Calculated properties

Calculations on TiNbAl2 in I4/mmm with DFT-PBEsol yield a G of 55 GPa and a modulus of elasticity of 146 GPa.
Calculations on ZrAgZn in P63/mmc with DFT (r2SCAN) yield a crystal density of 8.30 g cm⁻³, a ΔE vs. competing phases of 40 meV per atom, an E_coh per atom of 3.52 eV atom⁻¹ and a total DOS at the Fermi energy of 0.46 per eV per atom.
Calculations on Ba13B66 in Amm2 with r2SCAN+rVV10 yield a magnetization M of 0.00 Bohr magnetons per atom.
With DFT (r2SCAN), we obtain for Ti3Cu2O in P4132 a surface energy for the energetically favored orientation and termination of 1.74 J/m² and a Φ (lowest-energy face, lowest-energy termination) of 3.66 eV.
With hybrid DFT (HSE06), we obtain for 2H-tungsten(IV) telluride a calculated energy gap of 1.33 eV. Experimentally, WTe2 (1T', 6-layer polytype) has a band gap of 0.06 eV (quantum spin Hall monolayer on bilayer graphene/6H-SiC, scanning tunneling spectroscopy).
Calculations on ScAl4P5 in Cmc21 with HSE06 with spin-orbit coupling yield a HSE06 direct–fundamental gap difference including SOC of 0.03 eV and a HSE06 band gap reduction due to spin-orbit coupling of 0.01 eV.
Calculations on CsTaMoSe2S2 in Pmm2 with r2SCAN+rVV10 yield a crystal density of 6.00 g cm⁻³, a ΔE vs. competing phases of -2 meV per atom and an E_coh per atom of 4.99 eV atom⁻¹.
With DFT (r2SCAN), we obtain for the (101) facet of Dy2Au2Sn in P42/mnm (remark: on (101), next to Au, Dy and Sn) a DFT-r2SCAN reaction barrier for N2 dissociation from the adsorbed molecular precursor of 1.42 eV, a DFT-r2SCAN reaction barrier for N2 dissociation starting from the free molecule and clean surface of 0.79 eV and a r2SCAN transition-state energy for N2 dissociation of 0.79 eV.
Calculations on the (111) surface of Ca2NiSi3 in Fmmm (no spin) with DFT (r2SCAN) yield an E_vac − EF of 3.77 eV.
Calculations on Ni3Pt6InSn2Sb6 in Cmcm with DFT (r2SCAN) yield a K0 of 60 GPa.
With hybrid DFT (HSE06), we obtain for In2P3N7 in P-421m a calculated energy gap of 2.93 eV.
With DFT (r2SCAN), we obtain for Ag9Au2Sb in C2/m a cell volume per atom of 18.1 Å^3/atom.
Calculations on Zr3Bi2P2 in R-3m with r2SCAN+D4 yield a cell volume per atom of 23.6 Å^3/atom.
With r2SCAN+rVV10, we obtain for Li4Ho3ScTe8 in P3m1 a crystal density of 5.51 g cm⁻³ and a ΔE vs. competing phases of 38 meV per atom.
With r2SCAN+rVV10, we obtain for Cd6ZnSb2Te4 in C2/c a crystal density of 6.00 g cm⁻³, a ΔE vs. competing phases of 25 meV per atom and an E_coh per atom of 2.27 eV atom⁻¹.
With r2SCAN+rVV10, we obtain for silicon(IV) sulfide (SiS2) in Fdd2 a cell volume per atom of 23.6 Å^3/atom. When SiS2 (I-42d) is measured, the volume is 21.34 Å³/atom (diffraction).
Calculations on GaSn2Bi in I-42d with r2SCAN+rVV10 yield a ΔHf of 0.05 eV atom⁻¹.
Calculations on LiAsN2 in I-42d with r2SCAN+rVV10 yield a ΔHf of -0.29 eV atom⁻¹.
With r2SCAN+U, we obtain for MgNiO2 in R-3m a ΔHf of -2.14 eV atom⁻¹.
Calculations on V_La^× in La2N2S in C2/c with DFT (r2SCAN) yield a change in net spin moment caused by a single vacancy of 0.32 μ_B.
Calculations on Ca12NiCu11As12 in P-62m with hybrid DFT (HSE06) yield a magnetization M of 0.00 Bohr magnetons per atom.
Calculations on Tl5Ga11O24 in I4122 (NSP calculation) with DFT (r2SCAN) yield a crystal density of 7.82 g cm⁻³ and an E_coh per atom of 4.36 eV atom⁻¹.
Calculations on Cu3Mg2TaO6 in P63/mcm with DFT (r2SCAN) yield a calculated energy gap of 1.86 eV.
Calculations on CuTaS2 in P-3m1 with DFT (r2SCAN) yield a ΔHf of -0.63 eV atom⁻¹.